Simulation summary

We ran r2SCAN+U+rVV10 on Fe3SbO6 [P-3] and found that its density ρ is 4.53 g/cm³ and its energy above the lowest-energy combination of other phases is 225 meV per atom.
When Ga3NiV4 [P-4m2] (double counting: fixed, bands: pbesol, kelvin: 600) is calculated with PBEsol+DMFT at 600 K with a fixed double counting, paramagnetic, the band gap of the paramagnetic state from DMFT is 0.0 eV, the DFT+DMFT mass enhancement factor is 1.44, the Sommerfeld coefficient γ per formula unit from DMFT is 35.9 mJ/(mol K²), the largest long-lived local moment of the paramagnet along a single axis from dynamical mean-field theory is 0.39 Bohr magnetons and the largest single-axis instantaneous local moment from dynamical mean-field theory is 1.93 Bohr magnetons.
When Sn2GaCoSb3 [R-3m] is calculated with r2SCAN+rVV10, the formation energy per atom is 0.07 eV per atom.
We ran GGA-PBEsol on AlTc2 [I4/mmm] (compare: elements) and found that its volume V from the PBE functional revised for solids (PBEsol) is 13.77 Å³ per atom and its formation energy calculated with the PBEsol functional is -0.399 eV per atom.
When GaFe [P6_3/mmc] is calculated with the learned potential PET-OMATPES, at its own relaxed structure and not DFT's, the volume V after geometry optimisation with a machine-learned force field is 14.88 Å³ per atom, the E_f (MLIP energies, MLIP-relaxed geometries) is -0.038 eV per atom and the MLIP energy above competing phases (MLIP-relaxed structures) is 82 meV per atom. Experimentally, GaFe (R-3m) has a volume of 13.33 Å³/atom (diffraction).
We ran r²SCAN on the (11-20) surface of NaSiBO4 [P63] and found that its surface energy is 1.13 J m-2.
When TcMn2O6 [P-31m] is calculated with r²SCAN, the magnetization M is 0.00 Bohr magnetons per atom.
When BiLiS2 [P-3m1] is calculated with mBJ, the calculated TB-mBJ direct–fundamental bandgap difference ΔEg is 0.02 eV.